PBE gives Ti₅Al₂C₃ MAX phase an energy of formation of -0.79 eV per atom.

RPBE gives CoPt [#221] a density of states within about 0.2 eV of the Fermi level of 1.623 states/eV per atom, a mean Fermi velocity of 2.456 10⁵ m/s, a spin polarisation near the Fermi level of -87.95 % and a largest spin moment on one atom of 2.009 μB. In experiments on CoPt (CuAuI type, P4/mmm), the ordered moment is 1.6 μB (for Co, atomically ordered).

GW (G₀W₀@PBE) predicts that InGa₂P₃ [#44] (+2% biaxial strain parallel to (001)) has a calculated band gap of 1.83 eV.

PET-OMat-S+D3(BJ) (machine-learned potential) predicts that SnPtS₄ [#156] (remark: without LO-TO splitting) has a top optical phonon of 366 cm⁻¹.

LDA predicts that Mo₂S₃Se [#12] has a hole mass (harmonic mean over directions) of 0.766 m_e.

PBE gives Li₂MnCoAs₂ [#115] (uniaxial [100] strain of +0.8%) (remark: doubtful) a lattice constant c of 6.212 Å, a density of 5.083 g/cm³, a mean distance to the nearest neighbour of 2.490 Å, a shortest distance from Li to its first shell of neighbours of 2.684 Å, a longest distance from Li to its first shell of neighbours of 2.835 Å and a mean transverse strain of -0.173 %.

PET-MAD-S 1.6 (machine-learned potential) gives PtPdSi₂ [#26] (+2% [001] uniaxial strain, lateral dimensions fixed) an energy relative to the unstrained cell of 4.133 meV/atom and a uniaxial stress, positive in tension of 4.368 GPa.

PBE predicts that Ta2NbCN2 [Cm] (Cm order with 44% unlike pairs) has a volume of 11.8 Å³ per atom.

PBE predicts that ZnCdSe2 [P3m1] (+3.6% biaxial strain in the (0001) plane) has a hole mass (harmonic mean over directions) of 0.194 m_e, an energy relative to the unstrained cell of 17.55 meV/atom and a mean in-plane stress, positive in tension of 2.891 GPa.

PBE gives cubic NaAsF6 [Fm-3m] (on the lattice of NaPF6) a mean electron mass of 0.91 electron masses.

GFN1-xTB (tight binding) gives W [#225] (remark: doubtful: the cell is unstable against strain in DFT) an elastic constant C11 of 282.9 GPa, an elastic constant C12 of 286.1 GPa and an elastic constant C44 of 75.37 GPa.

LDA predicts that CrFeAs₂ [#164] has a density of states within about 0.2 eV of the Fermi level of 0.709 states/eV per atom, a mean Fermi velocity of 3.150 10⁵ m/s, a spin polarisation near the Fermi level of 34.11 % and a largest spin moment on one atom of 2.247 μB.

HSE06@PBE gives rhombohedral LiNbO₃ [#161] a calculated band gap of 5.46 eV. Experiment gives it an optical gap of 3.72 eV (single crystal, nominally pure, congruent composition (Li-deficient), optical transmission edge).

LDA predicts that Li₂PdH₄ [#139] has a volume of 8.7 Å³ per atom.

PBEsol predicts that a freestanding sheet of W₂Se₃Te (uniaxially strained in-plane by +3%, normal to a shortest lattice vector, remaining dimensions unchanged) has an energy relative to the unstrained cell of 9.652 meV/atom and a uniaxial stress, positive in tension of 3.242 N/m.

LDA gives HfSSe [#156] (under biaxial strain of +3% in the (0001) plane, other dimensions fixed) a hole mass (harmonic mean over directions) of 0.266 m_e.

PBEsol predicts that TaNb4N5 [P-6m2] (+1% biaxial strain in the (0001) plane) has a lattice constant a of 2.962 Å, a lattice constant c of 14.25 Å, a density of 9.554 g/cm³, a mean distance to the nearest neighbour of 2.224 Å, a shortest distance from Nb to its first shell of neighbours of 2.224 Å and a longest distance from Nb to its first shell of neighbours of 2.232 Å.

PBE+D3(BJ) gives 2H-WSSe a lattice constant a of 3.216 Å, a lattice constant c of 12.44 Å, a density of 8.794 g/cm³, a mean distance to the nearest neighbour of 2.452 Å, a shortest distance from S to its first shell of neighbours of 2.412 Å and a longest distance from S to its first shell of neighbours of 2.412 Å.

r2SCAN gives Lu₂TaNbO₈ [#3] (remark: doubtful: it includes the strain energy of another functional's geometry) an energy of formation of -3.47 eV per atom.

PBE gives Te2SO9 [Cmmm] (on the lattice of W2SO9) a mean distance to the nearest neighbour of 1.792 Å and a mean distance from the Te site to its 6 nearest neighbours of 1.936 Å.

HSEsol gives Ba₂ZrHfO₆ [#123] (in the unit cell of Pb₂ZrHfO₆) a calculated smallest direct gap of 4.985 eV.

r2SCAN gives YPtCu4 [F-43m] (remark: doubtful: it includes the strain energy of another functional's geometry) an energy of formation of -0.40 eV per atom.

LDA predicts that In₃Ga₂PAs₄ [#44] has a calculated band gap of 0.00 eV.

PBEsol0 predicts that Li₂MnF₆ [#136] has a calculated band gap of 5.79 eV.

PBE gives ZrGa2-type TiAl₂ (uniaxial [001] strain of +0.75%) a longest distance from Ti to its first shell of neighbours of 3.005 Å and a mean transverse strain of -0.190 %.

vdW-DF-C09 predicts that Tl₂MoO₆ [#162] has an energy of formation of -1.25 eV per atom.

PET-OMat-S+D3(BJ) (machine-learned potential) gives Sn₂Ge₂S₇Se [#156] an energy of formation of -0.39 eV per atom.

PBE+D3(BJ) predicts that V₂O₅ [#2] (+2% biaxial strain parallel to (100)) has a longest distance from O to its first shell of neighbours of 2.033 Å and a strain normal to the (100) plane of -3.291 %.

PBE gives DyMn₆Sn₆ [#191] a volume of 17.8 Å³ per atom.

PBE predicts that Mn₃O₄ [#141] (uniaxial [001] strain of -1.5%) (remark: not the ground state) has a volume of 11.6 Å³ per atom. Experimentally, unstrained Mn3O4 (I41/amd) has a volume of 11.22 Å³/atom (diffraction).

GFN1-xTB (tight binding) gives Si₅C₃Ge₂ [#8] (uniaxial [001] strain of +3.6%) (remark: doubtful: this method may have relaxed the cell to another structure than the given one) a density of states within about 0.2 eV of the Fermi level of 0.251 states/eV per atom, an energy relative to the unstrained cell of 8.254 meV/atom and a uniaxial stress, positive in tension of 4.907 GPa.

MACE-MPA-0 (machine-learned potential) gives In₂SeS [#31] (-0.8% biaxial strain parallel to (001)) an energy relative to the unstrained cell of 0.437 meV/atom and a mean in-plane stress, positive in tension of -0.333 GPa.